DFT results

DD-RSH-CAM predicts that BNbO4 (F-43m) has a calculated largest eigenvalue gap in the neighborhood of the Fermi level of 8.682 eV and a calculated energy gap between occupied and unoccupied states of 8.682 eV.

DFT (r2SCAN) gives Ba6S5Te (C2/m) a calculated largest eigenvalue gap in the neighborhood of the Fermi level of 2.328 eV and a calculated energy gap between occupied and unoccupied states of 2.328 eV.

hybrid DFT (HSE06) gives Ge substituting for Sb (site 3 of 5) in InGaAl3Sb5 (R3m) (1 in 20) a calculated largest eigenvalue gap in the neighborhood of the Fermi level of 0.846 eV and a calculated energy gap between occupied and unoccupied states of 0.000 eV.

hybrid DFT (HSE06) predicts that mercury at the zinc position in AgZn2InS4 (I-42m) (1 in 10) has a calculated largest eigenvalue gap in the neighborhood of the Fermi level of 2.032 eV and a calculated energy gap between occupied and unoccupied states of 2.032 eV. Experimentally, undoped Ag0.5In0.5ZnS2 (alloy) has an optical gap of 1.95 eV (solid solution of ZnS and AgInS2).

DFT-LDA gives a neutral N interstitial in Sc2GaAlN4 (I-4) (32-atom cell) a calculated largest eigenvalue gap in the neighborhood of the Fermi level of 1.005 eV and a calculated energy gap between occupied and unoccupied states of 0.207 eV.

HISS gives Ni substituting for Zn in orthorhombic ZnSiN2 (Pna21) (1 in 8) a calculated largest eigenvalue gap in the neighborhood of the Fermi level of 4.668 eV, a calculated energy gap between occupied and unoccupied states of 4.668 eV, a net μ_spin per cell of 2 μ_B and a highest spin moment of any atom of 1.697 μ_B.

sX-LDA predicts that a neutral Ar interstitial in Nb6Mn3O11 (P-3m1) (40-atom cell) (remark: not the ground state) has a calculated largest eigenvalue gap in the neighborhood of the Fermi level of 0.887 eV, a calculated energy gap between occupied and unoccupied states of 0.887 eV, a net μ_spin per cell of 30 μ_B and a highest spin moment of any atom of 4.697 μ_B.

PBE0 gives a neutral Ag vacancy (site 2 of 2) in AgH2SO5 (P-1) (36-atom cell) (remark: doubtful: the cells may be in different spin or electronic states, so their differences needn't come from the stated change) a calculated largest eigenvalue gap in the neighborhood of the Fermi level of 4.277 eV.

hybrid DFT (HSE06) gives a neutral missing oxygen atom (next to 1 Ga) in ScInGa2O6 (Cm) (30-atom cell) a calculated largest eigenvalue gap in the neighborhood of the Fermi level of 1.977 eV and a calculated energy gap between occupied and unoccupied states of 1.977 eV.

DFT (PBEsol) gives gold at the copper position in delafossite ScCuO2 (R-3m) (25% Au) a calculated largest eigenvalue gap in the neighborhood of the Fermi level of 1.948 eV and a calculated energy gap between occupied and unoccupied states of 1.948 eV. As measured, undoped ScCuO2 (3-layer polytype, R-3m) has an optical gap of 3.88 eV (powder, UV-vis absorption spectra).

hybrid DFT (HSE06) predicts that Zn7Se5Te2 (R3m) has a calculated largest eigenvalue gap in the neighborhood of the Fermi level of 1.511 eV and a calculated energy gap between occupied and unoccupied states of 1.511 eV.

r2SCAN0 gives neutral tellurium on the sulfur site (site 2 of 2) in ordered MoS0.5Se0.75Te0.75 (P1) (24-atom cell) a calculated largest eigenvalue gap in the neighborhood of the Fermi level of 1.938 eV and a calculated energy gap between occupied and unoccupied states of 1.938 eV.

hybrid DFT (HSE06) gives B20 RuGe (P213) a calculated largest eigenvalue gap in the neighborhood of the Fermi level of 0.646 eV and a calculated energy gap between occupied and unoccupied states of 0.646 eV. In the lab, it shows a band gap of 0.15 eV (B20 cubic, ceramic, electrical resistivity).

hybrid DFT (HSE06) gives a neutral indium self-interstitial in In6GaAs6Sb (P1) (28-atom cell) a calculated largest eigenvalue gap in the neighborhood of the Fermi level of 0.538 eV and a calculated energy gap between occupied and unoccupied states of 0.000 eV.

AK13 predicts that selenium at the arsenic position (next to 1 B) in Al4B2As3Sb3 (Cm) (16.7% Se) (remark: doubtful) has a calculated largest eigenvalue gap in the neighborhood of the Fermi level of 0.735 eV.

BLYP+D3 predicts that a neutral Mg-on-Pb antisite (next to 5 Se and 1 Te) in Mg2Pb2Se3Te (P1) (32-atom cell) has a calculated largest eigenvalue gap in the neighborhood of the Fermi level of 1.426 eV and a calculated energy gap between occupied and unoccupied states of 1.426 eV.